With r2SCAN+D3(BJ)-ATM, we obtain for the Cu2ZnI4(101) surface (I-42m, No. 121) (21.3 Å film) a calculated energy gap of 2.35 eV. In experiments on Cu2ZnI4 (I-42m), the band gap is 3.1 eV (film, optical absorption).